DFT results

Compound	Space group	System	Functional	Remark	Calculated band gap E_g [eV]	observed
Sr3Ru2O5Br2	I4/mmm	-1.5% (001) biaxial strain	r2SCAN	-	0.00	-
RbCuAlN2	P-4m2	+1% biaxial strain in the (001) plane	LDA	-	0.00	-
LaPt2Si	R-3m	-	SCAN	-	0.00	-
Li3N	P6/mmm	-1% biaxial strain in the (0001) plane	LDA	-	1.12	unstrained Li3N (P6/mmm): band gap = 2.2 eV (300 K)
Fe2PtPdNi4	Pmmm	+2% (001) biaxial strain	WC	-	0.00	-
SnSi6C7	R3m	+1% (11-20) biaxial strain	GFN1-xTB (tight binding)	-	1.87	-
NbTi3Si2Ge2	Pmmm	under uniaxial strain of +2.25% in the [010] direction, other dimensions fixed	PBEsol	-	0.00	-
SnGe2N4	P21/m	-1.5% (100) biaxial strain	PBE0@PBE	-	3.32	-
Fe	Fm-3m	-0.8% biaxial strain in the (001) plane	r2SCAN	doubtful	0.00	unstrained Fe (phase not stated): band gap = 0 eV (a metal, no gap)
anatase-type ZrO2	I41/amd	-3% biaxial strain in the (110) plane, other dimensions held	HSE06	-	5.66	unstrained ZrO2 (P21/c): band gap = 5.5 eV
boron arsenide	P-6m2	-	HSE06	-	0.90	BAs (cubic (zinc blende), F-43m): band gap = 1.82 eV (single crystal, 300 K, UV-visible absorption)
WSSe	P-6m2	at 3 GPa	HSE06@PBE	-	0.82	WSSe (P3m1): optical gap = 1.84 eV (film, 1 layer, photoluminescence band centre)
KScSn2O6	P4/mmm	-	HSE06	-	2.71	-
tetragonal CsO2	I4/mmm	at 2 GPa	rSCAN	-	0.00	-
HfPtPd2Ge2	P2/m	-	PBE	-	0.00	-
InScZnO4	R3m	uniaxially strained by -3% along [1-100]	HSE06	-	3.42	-